Simulation summary

[DFT-PBEsol] magnesium gallium selenide (MgGa2Se4) [#111]: Voigt–Reuss–Hill shear modulus = 19.57 GPa, Hill-averaged Young's modulus = 50.57 GPa, c11 = 62.66 GPa, c12 = 45.19 GPa, c13 = 26.84 GPa
[optB86b-vdW] CaN2Cl2 [#12], +2.4% biaxial strain in the (001) plane: average volume per atom = 25.9 Å³/atom
[hybrid DFT (HSE06)] sodium thioantimonate (Na3SbS4) [#215]: calculated electronic band gap = 2.73 eV
[PET-OMat-S (machine-learned potential)] Sr2CdSb2 [Cmc21]: orientation-averaged phonon thermal conductivity at 300 K = 1.046 W/(m K), isotropic average of the lattice thermal conductivity tensor at 300 K in the absence of isotopic disorder = 1.048 W/(m K)
[r2SCAN+D3(BJ)-ATM] SrSnO3 [R-3]: average volume per atom = 14.6 Å³/atom; vs experiment: SrSnO3 (Pnma): volume 13.13 Å³/atom (diffraction)
[B3PW91] Ag3ScAs2O8 [#12], +3% uniaxial strain along [010]: calculated minimum direct band gap = 3.138 eV
[DFT (r2SCAN)] bcc niobium, +1% biaxial strain in the (001) plane: average volume per atom = 18.2 Å³/atom; vs experiment: unstrained Nb (Im-3m): volume 17.98 Å³/atom (diffraction)
[evGW0@r2SCAN] ScAl4P5 (scandium aluminum phosphide) [#82]: calculated electronic band gap = 2.56 eV
[DFT (r2SCAN)] Hf4AuGa [I422]: ρ_0 × λ (∥ c) = 7.898 10⁻¹⁶ Ω m²
[DFT-PBEsol] TiAu2 intermetallic [#139]: calculated electronic band gap = 0.00 eV
[r2SCAN+D3(BJ)-ATM] InGaAlAs3 (indium gallium aluminum arsenide) [#9]: enthalpy of formation = -0.47 eV/atom
[hybrid DFT (HSE06)] CaSn2Te3 (calcium tin telluride) [#164]: calculated minimum direct band gap = 0.967 eV
[hybrid DFT (HSE06)] Bi3SbS4O4 [Amm2]: average volume per atom = 18.4 Å³/atom
[DFT (r2SCAN)] RbCsH4N2 [#6] (remark: doubtful): harmonic mean of the directional hole effective masses = 2.131 m_0
[PBEsol on HSE06 bands + spin-orbit coupling] Ca2LiNTe [#123]: directionally averaged electron mobility at 300 K = 125.0 cm2/V·s, electron mobility perpendicular to the c axis at 300 K = 101.1 cm2/V·s, μ_e,∥c (300 K) = 172.9 cm2/V·s, hole mobility at 300 K averaged over x, y and z = 68.27 cm2/V·s, mobility of holes parallel to the basal plane at T = 300 K = 85.93 cm2/V·s, μ_h (∥ c, 300 K) = 32.95 cm2/V·s
[hybrid DFT (HSE06)] Ba2PdGa intermetallic [#160] (remark: without LO-TO splitting): highest optical phonon frequency at Γ = 154 cm⁻¹